Relaxed structures from a DFT study of interstitial Mn in Si2CN4 (Aea2)

They can include metastable forms and reference structures, such as a clean host or a free molecule. Learned potentials proposed many of the starting structures, and made any amorphous part.

A periodic cell (C12MnN48Si24, charge -2, net moment 3 μB), relaxed in HSE06 with forces of up to 0.28 eV/Å left:
85
Lattice="10.9346 0 0 5.4673 -6.963 -7.2743 5.4673 6.963 -7.2743" pbc="T T T"
C 16.45 -0.048 -14.312
C 11.338 0.088 -14.349
C 13.503 0.111 -12.544
N 13.73 -1.166 -12.357
C 19.168 0.063 -11.866
N 19.302 -1.131 -11.843
N 19.022 1.255 -11.822
N 13.542 1.118 -11.746
Si 7.671 -4.285 -9.699
Si 13.156 -4.116 -9.708
Si 10.39 -2.845 -9.673
Si 15.889 -2.824 -9.701
Si 11.474 2.801 -9.692
Si 16.925 2.828 -9.691
Si 14.206 4.151 -9.707
Si 8.708 4.245 -9.619
C 16.378 0.008 -9.493
N 16.514 1.199 -9.477
N 10.73 -1.201 -9.407
N 16.253 -1.184 -9.45
C 10.932 -0.017 -9.426
N 11.12 1.167 -9.377
N 17.086 -3.805 -8.951
N 7.522 3.127 -8.959
N 10.253 3.769 -8.954
N 11.642 -3.788 -8.931
N 8.89 -3.262 -8.945
N 14.365 -3.158 -8.935
N 12.983 3.205 -8.935
N 15.716 3.804 -8.941
Si 5.925 -4.223 -7.267
Si 11.499 -4.177 -7.256
Si 8.696 -2.933 -7.273
Si 14.22 -2.784 -7.257
Si 7.65 2.73 -7.287
Si 13.185 2.87 -7.259
Si 10.402 4.092 -7.281
Si 15.928 4.243 -7.266
N 16.191 -5.757 -7.066
C 8.145 -0.108 -7.063
N 7.906 1.067 -7.074
N 11.262 -5.842 -7.029
N 8.376 -1.283 -7.006
N 13.827 -1.144 -7.046
C 13.706 0.049 -7.047
N 13.584 1.242 -7.001
N 10.729 5.742 -6.997
N 5.554 5.79 -7.047
Mn 7.647 6.261 -7.049
N 7.475 -3.875 -6.526
N 12.987 -3.727 -6.494
N 10.223 -3.276 -6.518
N 15.73 -3.109 -6.503
N 6.147 3.144 -6.525
N 11.658 3.188 -6.519
N 8.936 3.589 -6.525
N 14.383 3.865 -6.514
Si 10.379 -2.831 -4.859
Si 8.71 4.206 -4.905
Si 7.671 -4.257 -4.839
Si 13.163 -4.074 -4.811
Si 4.956 -2.791 -4.818
Si 5.997 2.845 -4.841
Si 11.461 2.842 -4.842
Si 14.188 4.186 -4.829
N 10.74 -1.178 -4.686
C 10.908 0.011 -4.672
N 5.386 -1.17 -4.55
C 5.507 0.023 -4.567
N 11.057 1.202 -4.636
N 5.657 1.213 -4.539
N 6.147 -3.809 -4.088
N 11.627 -3.747 -4.087
N 8.871 -3.187 -4.106
N 3.414 -3.063 -4.057
N 7.504 3.243 -4.094
N 12.965 3.213 -4.088
N 4.771 3.802 -4.086
N 10.228 3.817 -4.11
N 2.587 1.051 -2.405
N 8.377 -1.17 -2.184
C 8.229 0.02 -2.227
N 8.067 1.208 -2.243
N 2.849 -1.212 -1.704
C 2.59 0.076 -1.569

A periodic cell (C12MnN48Si24, charge -3, net moment 2 μB), relaxed in HSE06 with forces of up to 0.11 eV/Å left:
85
Lattice="10.9346 0 0 5.4673 -6.963 -7.2743 5.4673 6.963 -7.2743" pbc="T T T"
C 16.438 -0.05 -14.315
C 11.453 0.073 -14.3
C 13.492 0.103 -12.572
N 13.698 -1.175 -12.262
C 19.164 0.048 -11.863
N 19.295 -1.145 -11.828
N 13.54 1.127 -11.768
N 19.01 1.239 -11.822
Si 7.667 -4.295 -9.699
Si 13.158 -4.119 -9.714
Si 10.39 -2.851 -9.68
Si 15.891 -2.831 -9.706
Si 11.474 2.803 -9.699
Si 16.918 2.832 -9.684
Si 14.209 4.147 -9.707
Si 8.691 4.256 -9.616
N 16.259 -1.186 -9.458
C 16.372 0.007 -9.495
N 16.5 1.199 -9.472
N 10.745 -1.207 -9.42
C 10.945 -0.023 -9.44
N 11.127 1.162 -9.385
N 17.085 -3.802 -8.951
N 7.519 3.108 -8.962
N 10.248 3.76 -8.959
N 11.644 -3.793 -8.933
N 8.89 -3.255 -8.949
N 14.364 -3.159 -8.938
N 12.982 3.204 -8.937
N 15.712 3.808 -8.939
Si 5.938 -4.234 -7.259
Si 11.504 -4.184 -7.26
Si 8.714 -2.92 -7.279
Si 14.217 -2.791 -7.26
Si 7.638 2.741 -7.285
Si 13.182 2.874 -7.261
Si 10.385 4.088 -7.288
Si 15.94 4.289 -7.257
N 13.792 -1.153 -7.056
C 8.168 -0.094 -7.063
C 13.687 0.043 -7.055
N 7.871 1.068 -7.064
Mn 7.719 6.403 -7.061
N 11.282 -5.851 -7.037
N 5.334 -5.759 -6.988
N 8.464 -1.255 -7.017
N 13.577 1.236 -7.008
N 10.696 5.746 -6.998
N 5.498 5.804 -6.996
N 7.48 -3.817 -6.525
N 12.99 -3.743 -6.495
N 10.236 -3.283 -6.516
N 15.726 -3.102 -6.51
N 6.137 3.135 -6.531
N 11.654 3.2 -6.525
N 8.928 3.589 -6.524
N 14.38 3.855 -6.517
Si 7.673 -4.26 -4.852
Si 10.384 -2.839 -4.855
Si 5.995 2.843 -4.851
Si 8.688 4.229 -4.906
Si 13.165 -4.086 -4.809
Si 4.948 -2.798 -4.821
Si 11.454 2.846 -4.848
Si 14.189 4.173 -4.837
N 10.763 -1.187 -4.684
C 10.921 0.005 -4.68
N 11.057 1.196 -4.662
C 5.491 0.02 -4.564
N 5.377 -1.174 -4.54
N 5.636 1.209 -4.547
N 6.15 -3.798 -4.091
N 11.627 -3.759 -4.087
N 8.875 -3.183 -4.108
N 3.412 -3.079 -4.06
N 7.503 3.216 -4.099
N 12.96 3.207 -4.094
N 4.766 3.787 -4.085
N 10.218 3.808 -4.113
N 2.582 1.05 -2.417
N 8.354 -1.175 -2.194
C 8.225 0.017 -2.22
N 8.075 1.207 -2.224
N 2.828 -1.219 -1.74
C 2.574 0.079 -1.551

A periodic cell (C12MnN48Si24, charge +3, net moment 4 μB), relaxed in HSE06:
85
Lattice="10.9346 0 0 5.4673 -6.963 -7.2743 5.4673 6.963 -7.2743" pbc="T T T"
C 11.105 -0.047 -14.383
C 16.15 0.058 -14.356
N 13.615 -1.213 -12.353
C 13.561 -0.019 -11.986
N 19.325 -1.11 -11.859
C 19.159 0.078 -11.892
N 18.998 1.266 -11.887
N 13.481 1.137 -11.788
Si 7.64 -4.128 -9.756
Si 13.147 -4.135 -9.664
Si 10.39 -2.814 -9.689
Si 15.867 -2.8 -9.694
Si 11.472 2.799 -9.677
Si 16.907 2.795 -9.733
Si 8.701 4.082 -9.688
Si 14.209 4.182 -9.69
C 16.405 -0.011 -9.496
N 16.477 1.185 -9.514
N 10.67 -1.177 -9.383
N 16.327 -1.207 -9.44
C 10.89 0.003 -9.4
N 11.109 1.184 -9.37
N 17.069 -3.836 -8.962
N 12.984 3.218 -8.951
N 10.24 3.809 -8.965
N 15.734 3.795 -8.954
N 11.619 -3.776 -8.944
N 8.89 -3.3 -8.946
N 14.347 -3.112 -8.949
N 7.505 3.084 -8.948
Si 5.951 -4.138 -7.277
Si 11.483 -4.099 -7.277
Si 8.697 -2.929 -7.279
Si 14.194 -2.724 -7.273
Si 7.647 2.621 -7.292
Si 13.181 2.912 -7.273
Si 15.959 4.101 -7.289
Si 10.383 4.157 -7.306
N 5.542 -5.837 -7.065
N 5.905 5.691 -7.106
Mn 8.007 5.693 -7.086
N 10.113 5.905 -7.08
N 11.142 -5.823 -7.043
N 8.223 -1.333 -7.023
N 13.901 -1.08 -7.01
C 8.172 -0.14 -7.028
C 13.696 0.104 -6.999
N 8.122 1.062 -6.976
N 13.492 1.289 -6.935
N 8.831 3.736 -6.569
N 7.494 -3.941 -6.518
N 12.969 -3.707 -6.53
N 10.207 -3.245 -6.516
N 15.695 -3.182 -6.511
N 6.166 3.065 -6.516
N 11.664 3.378 -6.527
N 14.415 3.924 -6.549
Si 13.126 -4.08 -4.857
Si 10.389 -2.772 -4.864
Si 11.465 2.885 -4.882
Si 14.221 4.232 -4.855
Si 7.647 -4.119 -4.809
Si 4.938 -2.798 -4.833
Si 5.966 2.784 -4.813
Si 8.7 4.062 -4.842
N 10.722 -1.121 -4.693
C 10.894 0.067 -4.724
N 11.065 1.259 -4.712
N 5.381 -1.197 -4.584
C 5.485 -0.004 -4.557
N 5.585 1.188 -4.461
N 6.126 -3.822 -4.089
N 11.616 -3.724 -4.106
N 8.881 -3.169 -4.097
N 3.393 -3.084 -4.091
N 7.493 3.169 -4.074
N 12.976 3.243 -4.13
N 4.786 3.827 -4.102
N 10.223 3.842 -4.117
N 2.485 1.095 -2.385
C 2.616 -0.056 -2.192
C 8.251 0.035 -2.15
N 8.43 -1.15 -2.126
N 8.084 1.222 -2.103
N 2.712 -1.254 -1.829

A periodic cell (C12MnN48Si24, charge -1, net moment 2 μB), relaxed in HSE06 with forces of up to 0.14 eV/Å left:
85
Lattice="10.9346 0 0 5.4673 -6.963 -7.2743 5.4673 6.963 -7.2743" pbc="T T T"
C 11.322 0.018 -14.341
C 16.43 -0.009 -14.311
C 13.555 0.087 -12.417
N 13.734 -1.166 -12.243
N 19.305 -1.139 -11.865
C 19.164 0.054 -11.888
N 19.016 1.246 -11.854
N 13.531 1.162 -11.761
Si 7.666 -4.236 -9.701
Si 13.148 -4.125 -9.703
Si 10.394 -2.83 -9.688
Si 15.88 -2.826 -9.699
Si 11.469 2.81 -9.697
Si 16.921 2.813 -9.7
Si 14.2 4.155 -9.7
Si 8.709 4.201 -9.634
N 16.256 -1.194 -9.452
C 16.393 -0.004 -9.485
N 16.536 1.186 -9.461
N 10.744 -1.19 -9.434
C 10.923 -0.003 -9.448
N 11.09 1.184 -9.4
N 17.081 -3.809 -8.958
N 8.893 -3.247 -8.951
N 7.514 3.12 -8.955
N 10.253 3.785 -8.953
N 11.636 -3.776 -8.939
N 14.358 -3.162 -8.941
N 12.976 3.201 -8.941
N 15.712 3.786 -8.946
Si 5.945 -4.223 -7.277
Si 11.484 -4.144 -7.264
Si 8.697 -2.905 -7.28
Si 14.217 -2.789 -7.265
Si 7.658 2.734 -7.284
Si 13.16 2.857 -7.266
Si 10.407 4.133 -7.285
Si 15.917 4.182 -7.269
N 5.35 -5.792 -7.076
C 8.175 -0.081 -7.053
N 11.212 -5.8 -7.022
N 8.324 -1.267 -7.041
N 13.884 -1.143 -7.038
C 13.698 0.04 -7.043
N 8.031 1.111 -7.013
N 13.513 1.225 -6.999
N 5.587 5.731 -7.026
N 10.713 5.779 -7.002
Mn 7.675 6.121 -7.024
N 8.888 3.715 -6.555
N 7.481 -3.856 -6.532
N 12.976 -3.723 -6.505
N 10.223 -3.23 -6.523
N 15.714 -3.166 -6.508
N 6.146 3.107 -6.525
N 11.639 3.209 -6.52
N 14.376 3.838 -6.524
Si 10.386 -2.815 -4.859
Si 8.711 4.188 -4.885
Si 7.669 -4.207 -4.847
Si 13.15 -4.086 -4.826
Si 4.943 -2.8 -4.835
Si 5.996 2.825 -4.833
Si 11.46 2.842 -4.846
Si 14.196 4.181 -4.84
N 10.769 -1.172 -4.67
C 10.918 0.02 -4.658
N 5.351 -1.171 -4.608
C 5.497 0.017 -4.57
N 11.058 1.21 -4.614
N 5.657 1.204 -4.485
N 6.147 -3.792 -4.094
N 11.62 -3.757 -4.093
N 8.874 -3.166 -4.106
N 3.405 -3.078 -4.065
N 7.508 3.23 -4.093
N 12.972 3.204 -4.098
N 4.776 3.801 -4.096
N 10.225 3.815 -4.114
N 2.574 1.093 -2.338
N 8.383 -1.171 -2.15
C 8.225 0.018 -2.205
N 8.059 1.204 -2.221
N 2.843 -1.223 -1.747
C 2.632 0.039 -1.661

A periodic cell (C12MnN48Si24, net moment 5 μB), relaxed in HSE06 with forces of up to 0.16 eV/Å left:
85
Lattice="10.9346 0 0 5.4673 -6.963 -7.2743 5.4673 6.963 -7.2743" pbc="T T T"
C 11.539 0.056 -14.355
C 16.344 0.03 -14.348
N 13.801 -1.174 -12.028
N 19.353 -1.125 -11.861
C 19.154 0.056 -11.903
N 18.933 1.233 -11.872
C 13.665 0.015 -11.824
N 13.535 1.189 -11.653
Si 7.643 -4.146 -9.755
Si 13.14 -4.13 -9.692
Si 10.377 -2.829 -9.697
Si 15.889 -2.838 -9.691
Si 11.465 2.804 -9.689
Si 16.899 2.82 -9.713
Si 8.712 4.112 -9.706
Si 14.202 4.172 -9.696
N 16.301 -1.21 -9.472
C 16.414 -0.014 -9.506
N 16.526 1.18 -9.503
N 10.677 -1.185 -9.423
C 10.896 -0.005 -9.439
N 11.114 1.175 -9.399
N 11.621 -3.767 -8.951
N 17.084 -3.845 -8.957
N 14.355 -3.142 -8.955
N 7.497 3.136 -8.956
N 12.973 3.206 -8.953
N 10.229 3.776 -8.957
N 15.708 3.794 -8.953
N 8.877 -3.265 -8.944
Si 5.923 -4.297 -7.263
Si 11.483 -4.118 -7.279
Si 8.678 -2.912 -7.269
Si 14.218 -2.77 -7.275
Si 7.628 2.724 -7.282
Si 13.164 2.884 -7.274
Si 10.369 4.162 -7.295
Si 15.942 4.241 -7.278
N 5.319 -5.851 -7.06
C 8.178 -0.083 -7.057
N 5.706 5.724 -7.055
N 10.439 5.858 -7.066
Mn 7.826 6.021 -7.101
N 11.232 -5.797 -7.037
N 8.282 -1.276 -7.023
N 13.882 -1.121 -7.043
C 13.686 0.063 -7.037
N 8.082 1.117 -7.044
N 13.486 1.247 -6.982
N 7.492 -3.914 -6.515
N 12.969 -3.706 -6.524
N 10.212 -3.232 -6.525
N 15.723 -3.164 -6.535
N 6.114 3.064 -6.538
N 11.629 3.286 -6.54
N 8.823 3.794 -6.549
N 14.379 3.865 -6.546
Si 13.124 -4.104 -4.86
Si 4.943 -2.826 -4.862
Si 10.379 -2.795 -4.863
Si 5.97 2.792 -4.851
Si 11.463 2.864 -4.879
Si 14.213 4.209 -4.873
Si 7.657 -4.163 -4.822
Si 8.709 4.12 -4.837
N 10.732 -1.148 -4.683
C 10.921 0.037 -4.703
N 11.113 1.222 -4.688
N 5.331 -1.206 -4.565
C 5.48 -0.016 -4.569
N 5.628 1.172 -4.506
N 6.136 -3.813 -4.092
N 11.611 -3.739 -4.105
N 8.868 -3.151 -4.107
N 3.412 -3.145 -4.105
N 7.485 3.191 -4.095
N 12.959 3.264 -4.131
N 4.767 3.782 -4.101
N 10.224 3.788 -4.106
N 2.583 1.143 -2.492
C 2.72 -0.023 -2.326
N 8.365 -1.164 -2.153
C 8.219 0.025 -2.186
N 8.05 1.211 -2.189
N 2.856 -1.21 -2.05

A periodic cell (C12MnN48Si24, charge +3, net moment 4 μB), relaxed in DD-RSH-CAM with forces of up to 0.19 eV/Å left:
85
Lattice="10.9346 0 0 5.4673 -6.963 -7.2743 5.4673 6.963 -7.2743" pbc="T T T"
C 11.116 -0.028 -14.401
C 16.162 0.049 -14.371
N 13.643 -1.199 -12.356
C 13.563 -0.005 -12.01
N 19.35 -1.114 -11.891
C 19.149 0.061 -11.908
N 18.951 1.236 -11.897
N 13.455 1.144 -11.848
Si 7.643 -4.107 -9.738
Si 13.137 -4.145 -9.655
Si 10.393 -2.812 -9.684
Si 15.859 -2.801 -9.687
Si 11.473 2.8 -9.671
Si 16.907 2.8 -9.715
Si 8.705 4.078 -9.673
Si 14.207 4.179 -9.675
N 16.24 -1.184 -9.483
C 16.385 -0.001 -9.514
N 16.52 1.181 -9.514
N 10.678 -1.171 -9.425
C 10.906 -0.001 -9.445
N 11.139 1.171 -9.43
N 11.623 -3.758 -8.928
N 17.085 -3.787 -8.938
N 8.897 -3.287 -8.929
N 14.356 -3.158 -8.932
N 7.491 3.121 -8.922
N 12.973 3.231 -8.933
N 10.231 3.779 -8.943
N 15.723 3.78 -8.935
Si 5.958 -4.112 -7.263
Si 11.475 -4.101 -7.269
Si 8.715 -2.904 -7.265
Si 14.183 -2.747 -7.266
Si 7.641 2.639 -7.279
Si 13.179 2.888 -7.266
Si 10.389 4.141 -7.29
Si 15.951 4.108 -7.278
N 5.6 -5.824 -7.092
N 11.116 -5.826 -7.075
N 5.887 5.71 -7.119
Mn 8.02 5.703 -7.085
N 10.144 5.891 -7.083
N 8.299 -1.296 -7.038
N 13.889 -1.1 -7.038
C 8.188 -0.117 -7.044
C 13.687 0.077 -7.031
N 8.081 1.073 -7
N 13.485 1.256 -6.98
N 8.837 3.73 -6.557
N 7.486 -3.872 -6.504
N 12.958 -3.72 -6.513
N 10.208 -3.254 -6.494
N 15.679 -3.195 -6.493
N 6.174 3.104 -6.498
N 11.667 3.355 -6.509
N 14.418 3.883 -6.529
Si 11.46 2.866 -4.865
Si 7.649 -4.096 -4.809
Si 13.122 -4.099 -4.844
Si 4.929 -2.798 -4.821
Si 10.398 -2.778 -4.846
Si 5.973 2.789 -4.807
Si 8.699 4.066 -4.837
Si 14.219 4.218 -4.844
N 10.711 -1.125 -4.69
C 10.906 0.052 -4.712
N 11.103 1.232 -4.692
N 5.304 -1.182 -4.585
C 5.465 -0.002 -4.583
N 5.62 1.178 -4.52
N 6.142 -3.785 -4.072
N 11.625 -3.72 -4.083
N 8.896 -3.188 -4.075
N 3.4 -3.125 -4.067
N 7.487 3.194 -4.056
N 12.965 3.249 -4.111
N 4.775 3.798 -4.087
N 10.209 3.812 -4.099
N 2.479 1.11 -2.344
C 2.631 -0.035 -2.185
C 8.235 0.025 -2.174
N 8.446 -1.148 -2.145
N 8.032 1.198 -2.141
N 2.747 -1.233 -1.842

A periodic cell (C12MnN48Si24, charge +2, net moment 5 μB), relaxed in DD-RSH-CAM with forces of up to 0.17 eV/Å left:
85
Lattice="10.9346 0 0 5.4673 -6.963 -7.2743 5.4673 6.963 -7.2743" pbc="T T T"
C 10.974 -0.005 -14.379
C 16.289 0.026 -14.357
N 13.713 -1.188 -12.18
N 19.349 -1.129 -11.91
C 13.612 0.003 -11.934
C 19.145 0.046 -11.919
N 18.947 1.22 -11.898
N 13.473 1.165 -11.813
Si 7.654 -4.12 -9.725
Si 13.138 -4.144 -9.67
Si 10.397 -2.813 -9.682
Si 15.864 -2.809 -9.687
Si 11.459 2.81 -9.683
Si 16.915 2.81 -9.708
Si 8.714 4.114 -9.694
Si 14.196 4.165 -9.685
N 16.237 -1.182 -9.483
C 10.907 0.003 -9.458
C 16.402 -0.001 -9.505
N 16.561 1.179 -9.494
N 10.69 -1.169 -9.436
N 11.126 1.176 -9.443
N 11.629 -3.758 -8.929
N 17.091 -3.782 -8.941
N 8.899 -3.261 -8.93
N 14.359 -3.173 -8.932
N 7.492 3.167 -8.921
N 12.959 3.224 -8.937
N 10.223 3.771 -8.933
N 15.703 3.761 -8.936
Si 5.964 -4.114 -7.268
Si 11.478 -4.125 -7.265
Si 8.717 -2.889 -7.265
Si 14.191 -2.765 -7.268
Si 7.645 2.688 -7.277
Si 13.149 2.86 -7.271
Si 15.892 4.118 -7.278
Si 10.399 4.155 -7.279
N 5.556 -5.792 -7.078
N 11.176 -5.813 -7.061
N 5.635 5.737 -7.089
Mn 7.867 5.663 -7.093
N 10.362 5.86 -7.067
N 8.319 -1.266 -7.029
N 13.882 -1.122 -7.049
C 8.183 -0.089 -7.047
C 13.673 0.052 -7.047
N 8.047 1.099 -7.018
N 13.466 1.228 -7.002
N 7.49 -3.856 -6.508
N 12.965 -3.72 -6.508
N 10.217 -3.243 -6.502
N 15.692 -3.18 -6.499
N 6.172 3.163 -6.505
N 11.642 3.287 -6.509
N 8.845 3.753 -6.541
N 14.379 3.833 -6.52
Si 11.466 2.846 -4.854
Si 7.652 -4.122 -4.815
Si 13.124 -4.11 -4.843
Si 4.932 -2.798 -4.828
Si 10.391 -2.792 -4.848
Si 5.979 2.809 -4.822
Si 8.715 4.096 -4.824
Si 14.209 4.196 -4.842
N 10.72 -1.143 -4.676
C 10.918 0.033 -4.693
N 11.118 1.21 -4.667
N 5.295 -1.173 -4.584
C 5.463 0.006 -4.606
N 5.624 1.187 -4.572
N 6.146 -3.773 -4.08
N 11.624 -3.725 -4.084
N 3.412 -3.151 -4.084
N 8.887 -3.184 -4.083
N 7.491 3.196 -4.07
N 12.964 3.245 -4.1
N 4.77 3.788 -4.083
N 10.221 3.784 -4.092
N 2.513 1.141 -2.335
N 8.426 -1.159 -2.152
C 2.676 -0.017 -2.235
C 8.221 0.015 -2.189
N 8.024 1.189 -2.169
N 2.8 -1.21 -1.967

A periodic cell (C12MnN48Si24, charge -1, net moment 4 μB), relaxed in DD-RSH-CAM with forces of up to 0.16 eV/Å left:
85
Lattice="10.9346 0 0 5.4673 -6.963 -7.2743 5.4673 6.963 -7.2743" pbc="T T T"
C 10.919 0.058 -14.359
C 16.418 0.031 -14.314
N 13.838 -1.173 -11.885
N 19.245 -1.109 -11.879
C 13.643 0.004 -11.936
C 19.125 0.082 -11.914
N 13.45 1.18 -11.936
N 18.997 1.266 -11.907
Si 7.694 -4.184 -9.651
Si 13.114 -4.147 -9.71
Si 10.399 -2.773 -9.689
Si 15.865 -2.798 -9.699
Si 11.438 2.861 -9.693
Si 16.951 2.854 -9.696
Si 14.191 4.145 -9.691
Si 8.707 4.289 -9.678
N 16.164 -1.143 -9.509
C 10.934 0.037 -9.459
C 16.377 0.031 -9.53
N 16.58 1.205 -9.519
N 10.777 -1.144 -9.421
N 11.098 1.217 -9.446
N 14.358 -3.206 -8.955
N 7.519 3.205 -8.953
N 11.623 -3.74 -8.936
N 17.106 -3.712 -8.947
N 8.892 -3.138 -8.94
N 12.97 3.185 -8.926
N 10.233 3.82 -8.933
N 15.7 3.781 -8.938
Si 5.994 -4.094 -7.279
Si 11.465 -4.115 -7.264
Si 8.724 -2.778 -7.272
Si 14.208 -2.795 -7.295
Si 7.654 2.852 -7.281
Si 10.384 4.193 -7.273
Si 15.876 4.203 -7.277
N 13.839 -1.116 -7.201
Si 13.138 2.863 -7.249
N 5.632 -5.729 -7.051
N 8.43 -1.132 -7.051
C 8.182 0.034 -7.052
C 13.678 0.047 -7.063
N 16.174 5.848 -7.063
N 11.176 -5.761 -7.027
N 7.953 1.203 -7.025
N 10.754 5.82 -6.989
N 13.517 1.228 -6.836
N 7.492 -3.713 -6.506
N 12.964 -3.685 -6.51
N 10.226 -3.182 -6.508
N 15.696 -3.15 -6.522
N 11.626 3.237 -6.514
N 6.159 3.26 -6.519
N 8.9 3.763 -6.505
N 14.361 3.832 -6.51
Si 5.943 2.798 -4.86
Si 11.465 2.848 -4.851
Si 7.646 -4.128 -4.845
Si 13.177 -4.041 -4.834
Si 10.392 -2.805 -4.842
Si 4.982 -2.687 -4.847
Si 8.708 4.146 -4.846
Si 14.201 4.237 -4.84
N 5.593 -1.125 -4.748
C 5.012 0.001 -4.699
C 10.925 0.02 -4.653
N 5.344 1.261 -4.682
N 10.677 -1.141 -4.643
N 11.195 1.187 -4.637
Mn 14.167 0.971 -4.359
N 6.151 -3.748 -4.085
N 11.65 -3.706 -4.089
N 8.901 -3.216 -4.079
N 3.447 -3.072 -4.095
N 7.479 3.19 -4.101
N 13.013 3.178 -4.117
N 10.23 3.769 -4.091
N 4.775 3.868 -4.093
C 2.798 -0.021 -2.617
N 8.365 -1.181 -2.199
C 8.168 -0.005 -2.233
N 2.59 1.201 -2.159
N 7.983 1.173 -2.212
N 2.839 -1.123 -1.965

A periodic cell (C12MnN48Si24, charge -1, net moment 4 μB), relaxed in DD-RSH-CAM with forces of up to 0.11 eV/Å left:
85
Lattice="10.9346 0 0 5.4673 -6.963 -7.2743 5.4673 6.963 -7.2743" pbc="T T T"
C 11.288 0.026 -14.359
C 16.407 -0.002 -14.335
C 13.607 0.086 -12.34
N 13.774 -1.16 -12.134
N 19.331 -1.137 -11.898
C 19.157 0.043 -11.914
N 18.972 1.222 -11.88
N 13.518 1.173 -11.723
Si 7.674 -4.226 -9.698
Si 13.146 -4.132 -9.69
Si 10.393 -2.826 -9.68
Si 15.882 -2.829 -9.69
Si 11.467 2.81 -9.692
Si 16.922 2.811 -9.687
Si 14.202 4.156 -9.687
Si 8.712 4.193 -9.637
N 10.721 -1.179 -9.455
N 16.224 -1.185 -9.479
C 10.925 -0.003 -9.47
C 16.391 -0.006 -9.505
N 16.568 1.172 -9.483
N 11.113 1.173 -9.433
N 11.642 -3.754 -8.924
N 17.097 -3.79 -8.94
N 8.9 -3.251 -8.934
N 14.372 -3.191 -8.925
N 7.503 3.147 -8.934
N 12.967 3.218 -8.928
N 10.241 3.758 -8.935
N 15.702 3.762 -8.926
Si 5.948 -4.212 -7.265
Si 11.481 -4.141 -7.257
Si 8.702 -2.895 -7.27
Si 14.214 -2.792 -7.258
Si 7.658 2.744 -7.269
Si 13.154 2.853 -7.261
Si 10.4 4.132 -7.277
Si 15.914 4.184 -7.26
N 5.346 -5.778 -7.085
N 8.361 -1.244 -7.051
N 13.882 -1.141 -7.063
C 8.19 -0.067 -7.062
C 13.681 0.034 -7.066
N 5.556 5.743 -7.053
N 11.207 -5.806 -7.048
N 8.022 1.115 -7.03
N 13.477 1.208 -7.03
N 10.657 5.797 -7.031
Mn 7.752 6.079 -7.027
N 7.482 -3.84 -6.511
N 12.969 -3.716 -6.491
N 10.219 -3.24 -6.503
N 15.708 -3.173 -6.496
N 6.154 3.131 -6.508
N 11.642 3.23 -6.505
N 8.879 3.74 -6.533
N 14.382 3.805 -6.506
Si 7.676 -4.198 -4.827
Si 13.143 -4.101 -4.82
Si 4.938 -2.805 -4.826
Si 10.388 -2.81 -4.844
Si 5.996 2.816 -4.827
Si 11.461 2.842 -4.838
Si 8.71 4.189 -4.85
Si 14.197 4.175 -4.833
N 10.752 -1.162 -4.681
C 10.929 0.018 -4.676
N 5.303 -1.167 -4.61
C 5.478 0.01 -4.592
N 11.094 1.199 -4.648
N 5.668 1.186 -4.534
N 6.161 -3.765 -4.08
N 11.626 -3.741 -4.074
N 8.885 -3.171 -4.086
N 3.417 -3.133 -4.054
N 7.497 3.226 -4.078
N 12.957 3.236 -4.081
N 4.768 3.775 -4.081
N 10.219 3.783 -4.092
N 2.569 1.101 -2.408
N 8.409 -1.163 -2.167
C 8.223 0.015 -2.212
N 8.026 1.19 -2.225
N 2.872 -1.21 -1.829
C 2.689 0.051 -1.743

A periodic cell (C12MnN48Si24, net moment 5 μB), relaxed in DD-RSH-CAM with forces of up to 0.26 eV/Å left:
85
Lattice="10.9346 0 0 5.4673 -6.963 -7.2743 5.4673 6.963 -7.2743" pbc="T T T"
C 16.34 0.029 -14.364
C 11.546 0.059 -14.373
N 13.817 -1.165 -12.026
N 19.353 -1.14 -11.893
C 13.659 0.022 -11.859
C 19.142 0.032 -11.926
N 18.903 1.199 -11.893
N 13.505 1.188 -11.738
Si 7.651 -4.133 -9.727
Si 13.138 -4.14 -9.682
Si 10.387 -2.821 -9.694
Si 15.883 -2.836 -9.68
Si 11.469 2.811 -9.689
Si 16.902 2.82 -9.698
Si 8.718 4.115 -9.697
Si 14.202 4.166 -9.688
N 10.692 -1.172 -9.463
N 16.236 -1.191 -9.501
C 10.91 0 -9.482
C 16.406 -0.01 -9.517
N 11.127 1.173 -9.455
N 16.573 1.171 -9.501
N 17.1 -3.8 -8.939
N 11.63 -3.746 -8.934
N 8.892 -3.249 -8.931
N 14.364 -3.181 -8.937
N 7.49 3.172 -8.934
N 12.964 3.219 -8.937
N 10.225 3.756 -8.938
N 15.697 3.773 -8.941
Si 5.933 -4.273 -7.254
Si 11.474 -4.116 -7.27
Si 8.692 -2.882 -7.261
Si 14.212 -2.785 -7.266
Si 7.627 2.739 -7.272
Si 13.161 2.863 -7.267
Si 10.386 4.158 -7.283
Si 15.933 4.25 -7.273
N 5.363 -5.829 -7.067
N 11.184 -5.794 -7.066
N 13.867 -1.136 -7.068
C 8.207 -0.051 -7.067
C 13.663 0.039 -7.068
N 5.629 5.749 -7.081
N 10.48 5.849 -7.076
Mn 7.789 5.901 -7.098
N 8.343 -1.231 -7.049
N 8.083 1.14 -7.042
N 13.451 1.214 -7.028
N 7.488 -3.847 -6.504
N 12.961 -3.717 -6.51
N 10.213 -3.226 -6.51
N 15.711 -3.168 -6.519
N 6.135 3.104 -6.516
N 11.63 3.269 -6.52
N 8.827 3.812 -6.538
N 14.385 3.815 -6.525
Si 13.124 -4.129 -4.85
Si 4.934 -2.818 -4.855
Si 11.467 2.847 -4.859
Si 14.212 4.187 -4.865
Si 7.659 -4.14 -4.828
Si 10.391 -2.799 -4.849
Si 5.979 2.799 -4.841
Si 8.716 4.13 -4.817
N 10.731 -1.149 -4.676
C 10.931 0.026 -4.691
N 11.134 1.202 -4.676
N 5.265 -1.183 -4.579
C 5.463 -0.008 -4.593
N 5.657 1.167 -4.55
N 6.155 -3.766 -4.081
N 11.624 -3.733 -4.086
N 3.42 -3.184 -4.086
N 8.887 -3.176 -4.091
N 7.489 3.204 -4.08
N 12.959 3.254 -4.106
N 4.764 3.764 -4.087
N 10.221 3.766 -4.09
N 2.572 1.15 -2.412
C 2.726 -0.012 -2.298
N 8.384 -1.162 -2.185
C 8.208 0.016 -2.207
N 8.004 1.19 -2.208
N 2.878 -1.2 -2.064
